Calculated properties

* CsCl-type RuSi (Pm-3m, #221): PET-OMAD-S (machine-learned potential) bulk elastic modulus 250 GPa
* LiFePO4 (R-3, #148), +4.5% biaxial strain in the (0001) plane, other dimensions held: DFT (PBEsol) (remark: not the ground state) max. atomic spin moment m_s 3.426 Bohr magnetons; vs expt.: unstrained LiFePO4 (olivine, Pnma): ordered moment 3.8 μB (for Fe, neutron diffraction)
* zinc-blende CdTe (F-43m, #216): DFT (r2SCAN) calculated bandgap 1.18 eV; vs expt.: band gap 1.45 eV (bulk)
* HfW2TiO8 (Pmmm, #47), -1.6% biaxial strain in the (010) plane: PET-OMat-S (machine-learned potential) (remark: doubtful: it relaxed to a cell whose proportions differ from the given one's by over 8%) energy difference ΔE with respect to the unstrained lattice 11.07 meV per atom, average of the two in-plane principal stresses (tension taken as positive) -9.553 GPa
* w-BN (P6_3mc, #186): GFN1-xTB (tight binding) (remark: without LO-TO splitting) ω_max(Γ) 1034 cm⁻¹; vs expt.: BN (hexagonal, AA' stacking, P63/mmc): highest zone-centre phonon 1366 cm⁻¹ (Raman spectroscopy)
* anatase TiO2, -1% uniaxial strain along [001]: DFT (LDA) calculated direct band gap 2.376 eV; vs expt.: unstrained TiO2 (anatase, I41/amd): smallest direct gap 3.98 eV (experiment quoted from earlier work)
* PbSiGe2 (P-4m2): DFT (r2SCAN) density of electronic states g(E) within roughly 0.4 eV on either side of the Fermi level 0.096 states/eV per atom
* 3R-WSe2: GFN1-xTB (tight binding) bulk elastic modulus 54 GPa; vs expt.: WSe2 (P63/mmc): bulk modulus 72 GPa